Calculated properties

[DFT-PBE] orthorhombic MoMn2B4 (Immm): formation energy = -0.5 eV per atom
[DFT-PBE] LiMn6Ga2Ge4 (P6/mmm): magnetic moment = 1.0 μB per atom
[DFT-r2SCAN] CsVOF3 (P4bm): volume = 16 Å³ per atom; vs experimental value: CsVOF3 (Pbam): volume 17.16 Å³/atom (150 K, diffraction)
[DFT-PBE] cubic MnCo2B (Fm-3m): density = 7.93 g/cm³, energy above competing phases = 298 meV/atom, cohesive energy = 5.00 eV/atom, states at Fermi level = 0.41 per eV per atom